Simulation summary

| crystal | space group | case | method | remark | result | experiment |
|---|---|---|---|---|---|---|
| triclinic SrAsP2 | P-1, #2 | fixed BaAsP2 cell | GGA-PBEsol | - | Voigt–Reuss–Hill shear modulus 19.11 GPa; Hill-averaged Young's modulus 47.64 GPa; Poisson's ratio ν_H in the Hill approximation 0.246; polycrystalline longitudinal elastic wave velocity v_l 3.889 km/s; S-wave velocity of the polycrystalline material 2.256 km/s | - |
| rhombohedral ZnIrMg2O6 | R3, #146 | - | MACE-MPA-0 (machine-learned potential) | - | ΔE_f -1.73 eV atom⁻¹ | - |
| triclinic C8H14O4 | P1, #1 | - | rVV10 | - | volume 8.1 A^3/atom | volume = 8.53 Å³/atom (296 K, diffraction) |
| rhombohedral YLaO3 | R-3, #148 | +1.5% (11-20) biaxial strain | GGA-PBEsol | doubtful | directional harmonic mean hole mass ⟨1/m_h*⟩⁻¹ 1.482 m0 | - |
| cubic CoTa7 | Pm-3, #200 | +1.5% (001) biaxial strain, out-of-plane dimension fixed | EAM (force field) | - | strain energy 8.747 meV/atom; average in-plane stress (σ_xx + σ_yy)/2 (tensile > 0) 5.102 GPa | - |
| LuAgMo2O8 | P-3m1 | at 10 GPa | HSE | - | a-axis lattice constant 5.798 angstrom; lattice parameter c 6.034 angstrom; crystal density 5.698 g/cm³; nearest-neighbor distance averaged over all atoms 1.823 angstrom; smallest first-neighbour distance of silver 2.400 angstrom; maximum first-shell bond length around silver 2.400 angstrom | - |
| orthorhombic Ni5Fe2Pt | Cmmm, #65 | - | GGA-PBEsol | - | ΔE_f -0.09 eV atom⁻¹ | - |
| rhombohedral Cu3Mg2Si | R-3m, #166 | - | MS-PBEl | - | theoretical band gap 0.00 eV | - |